DFT results

We ran HSE06 on TbOsO4 in P2_1/c (remark: 4f levels left out) and found that its calculated minimum direct band gap is 2.23 eV and its calculated energy gap including spin-orbit interaction is 1.75 eV.
We ran HSE06 on Rb6Ba2CaI12 in R-3 and found that its calculated minimum direct band gap is 4.63 eV.
When VO2 in Pbca is calculated with r2SCAN+U, the calculated minimum direct band gap is 0.36 eV.
We ran HSE06 on Cs2Ag2PaTe4 in C222 and found that its calculated minimum direct band gap is 2.43 eV and its calculated energy gap including spin-orbit interaction is 2.26 eV.
Experiment gives MnO2 (I4/m) a density of 4230 kg/m³, or 4.23 g/cm³ (cryptomelane, α). Experiment gives MnO2 (P42/mnm) a band gap of 0.26 eV (powder). When hollandite-type MnO2 is calculated with r2SCANh, the calculated minimum direct band gap is 2.77 eV, the crystallographic density Dx is 4.35 g/cm^3 and the formation energy with respect to competing phases is 15 meV atom⁻¹.
When BaWSe4 in Pnma is calculated with HSE06, the calculated minimum direct band gap is 1.60 eV.
We ran HSE06 on CaCuO2 in P4/mmm and found that its calculated minimum direct band gap is 3.08 eV and its crystallographic density Dx is 4.79 g/cm^3.
We ran HSE06 on FeCN3H6Se2 in P-1 and found that its calculated minimum direct band gap is 2.63 eV.